Simulation summary

formula; symmetry; case; theory; remark; result; measured
ilmenite FeO3Ti; -; +2% uniaxial strain along [0001]; PBEsol; -; "density of states within about 0.2 eV of the Fermi level 0.407 states/eV per atom; spin polarisation near the Fermi level -100 %; largest spin moment on one atom 3.356 μB; energy relative to the unstrained cell 2.544 meV/atom; uniaxial stress, positive in tension 3.986 GPa"; unstrained FeO3Ti (ilmenite, R-3): ordered moment 4 μB (for Fe)
MgPbTe4Zn2; P-4m2, no. 115; on the lattice of MgCdZn2Te4; HSE06; -; theoretical smallest direct gap 2.003 eV; -
ScSe2TaTe2; P-6m2, no. 187; -; PBE+D3(BJ); -; "density 7.164 g/cm³; mean distance to the nearest neighbour 2.730 Å; lattice constant a 3.737 Å; lattice constant c 12.25 Å; mean distance from the Ta site to its 6 nearest neighbours 2.807 Å"; -
3C-CSi; -; -0.5% uniaxial strain along [001]; SCAN; -; "hole mass (harmonic mean over directions) 0.476 m_e; energy relative to the unstrained cell 0.310 meV/atom; uniaxial stress, positive in tension -1.749 GPa"; unstrained CSi (3C, F-43m): hole mass 0.45 m_e
AsB3Ga3N5; P3m1, no. 156; at 2 GPa; r2SCAN+rVV10; -; density of states within about 0.4 eV of the Fermi level 0.111 states/eV per atom; -
CaF2; Fm-3m, no. 225; +0.5% uniaxial strain along [001]; MACE-MPA-0 (machine-learned potential); -; lowest optical phonon at the zone centre (negative if imaginary) 207.9 cm⁻¹; -
NbO8Ti2W; Cm, no. 8; +1% biaxial strain in the (001) plane; PBEsol; -; volume 12 Å³/atom; -
BiRuO3; R3m; -; TPSS; doubtful: it includes the strain energy of another functional's geometry; energy of formation -0.9 eV/atom; -
BaNiGeO4; P212121; -; r2SCAN; -; largest spin moment on one atom 1.640 μB; -
wurtzite SZn; -; -; revPBE+D3; -; volume 20 Å³/atom; volume 19.81 Å³/atom (diffraction)
RbHgCrF6; Imma; -; PBE+U; -; volume 17 Å³/atom; -
cubic BaFeO3; Pm-3m; no spin; PBE; -; energy relative to the ferromagnetic start 1097 meV per Fe atom; -
MgCdSe2; R3m; +0.5% biaxial strain in the (10-10) plane; PBE; -; "lattice constant c 21.17 Å; density 4.300 g/cm³; mean distance to the nearest neighbour 2.624 Å; shortest distance from Se to its first shell of neighbours 2.605 Å; longest distance from Se to its first shell of neighbours 2.685 Å; strain normal to the (10-10) plane -0.495 %"; -
Mg3S2Se; I-4m2, no. 119; -; PBEsol; -; "elastic constant C33 65.09 GPa; elastic constant C44 25.31 GPa; Poisson's ratio (Hill average) 0.358; longitudinal speed of sound in a polycrystal 5.517 km/s; transverse speed of sound in a polycrystal 2.591 km/s; elastic Debye temperature 302.3 K"; -
Fe6Ge4Li; R-3m, no. 166; +0.75% biaxial strain in the (0001) plane; PET-OMat-S (machine-learned potential); -; volume 13 Å³/atom; unstrained Fe6Ge4Li (R-3m): volume 13.13 Å³/atom (diffraction)
TaWCr2P4; Amm2; at 6 GPa; r2SCAN; -; "lattice constant a 3.129 Å; lattice constant b 6.232 Å; lattice constant c 10.94 Å; density 9.227 g/cm³; mean distance to the nearest neighbour 2.355 Å; shortest distance from Cr to its first shell of neighbours 2.316 Å"; -
GaN2Sc; Fd-3m, no. 227; -; HSE06; doubtful: it includes the strain energy of another functional's geometry; energy relative to the P4/mmm order -53.79 meV/atom; -
AlAsGaP; P3m1, no. 156; -1% biaxial strain in the (0001) plane; LDA; -; mean electron mass 0.31 m_e; -
demicheleite-(Br) (BiBrS); -; -; PBE+D3(BJ); -; theoretical band gap 1.9 eV; band gap 1.95 eV (experimental value quoted from Springer Materials)
MoReS8W2; P-6m2, no. 187; at 1.5 GPa; rev-vdW-DF2; -; volume 17 Å³/atom; -
O2Ti; P3221, no. 154; -; GLLB-SC; doubtful; hole mass (harmonic mean over directions) 2.078 m_e; O2Ti (anatase, I41/amd): hole mass 0.8 m_e (298 K)
FH2Tl; P4/mmm, no. 123; on the lattice of InH2F; SCAN; -; density of states within about 0.2 eV of the Fermi level 0.080 states/eV per atom; -
InSbSe2Te; R3m, no. 160; -; PET-OMAD-S+D3(BJ) (machine-learned potential); -; lowest optical phonon at the zone centre (negative if imaginary) 61.54 cm⁻¹; -
Cd4S2SeTe; R3m, no. 160; -1% biaxial strain in the (0001) plane; PET-OMat-S (machine-learned potential); -; volume 29 Å³/atom; -
Ge4NiRu; R-3m, no. 166; on the lattice of RuNiSi4; PBEsol; -; "mean distance to the nearest neighbour 2.353 Å; mean distance from the Ge site to its 10 nearest neighbours 2.611 Å"; -
Au3InSb; P2/m; -1.5% uniaxial strain along [001]; vdW-DF-cx; -; theoretical band gap 0.0 eV; -
Mo2NbS8W; P3m1, no. 156; -; rev-vdW-DF2; doubtful: it includes the strain energy of another functional's geometry; energy of formation -1.1 eV/atom; -
Ge3Si; R3m, no. 160; -; GFN1-xTB (tight binding); -; lowest optical phonon at the zone centre (negative if imaginary) 57.32 cm⁻¹; -
calcite-type AlBO3; -; -; HSE06@PBE; -; theoretical band gap 7.9 eV; -
Br4Ge; P-43m, no. 215; +1.5% biaxial strain in the (001) plane; LDA; doubtful; hole mass (harmonic mean over directions) 2.191 m_e; -
O3Sc2; P-3m1, no. 164; -; HSEsol; -; theoretical band gap 5.2 eV; O3Sc2 (Ia-3): band gap 5.7 eV
CoNiPt2; R3m, no. 160; -; PET-OMat-S (machine-learned potential); -; energy of formation 0.0 eV/atom; -